Calculated properties

We ran r2SCAN on Ba2SH2 (P-3m1) (at 8 GPa) and found that its average volume per atom is 22.0 A^3/atom.
We ran PBEsol on Ga2AlInSc2N6 (Pm) and found that its average volume per atom is 10.4 A^3/atom.
We ran r2SCAN+SOC on RhPt5 (C2/m) and found that its average volume per atom is 15.0 A^3/atom.
When SrNi3ZnAl (P2/m) is calculated with BLYP, the average volume per atom is 16.6 A^3/atom.
As measured, RbAuF4 (I4/mcm) has a volume of 18.86 Å³/atom (diffraction). When rubidium tetrafluoroaurate (Immm) is calculated with r2SCAN, the average volume per atom is 17.0 A^3/atom.
We ran HSE06 on MnPtCu2 (I4/mmm) (+4.5% uniaxial strain along [110]) and found that its average volume per atom is 13.9 A^3/atom.
We ran HSE06 on CuPtW (I4mm) and found that its average volume per atom is 14.1 A^3/atom.
We ran HISS on TiCu4Te2S2 (Fmm2) and found that its average volume per atom is 20.9 A^3/atom.
We ran PBEsol on Al3Ga3P2Sb4 (P3m1) (-0.75% uniaxial strain along [11-20]) and found that its average volume per atom is 25.7 A^3/atom.
We ran PBEsol on RhBaSbO6 (P312) and found that its average volume per atom is 15.3 A^3/atom.
When GaSiSb (P-3m1) is calculated with PBEsol, the average volume per atom is 25.5 A^3/atom.
We ran PET-OMat-S (machine-learned potential) on Ni2CaAs2 (I4/mmm) and found that its average volume per atom is 16.7 A^3/atom.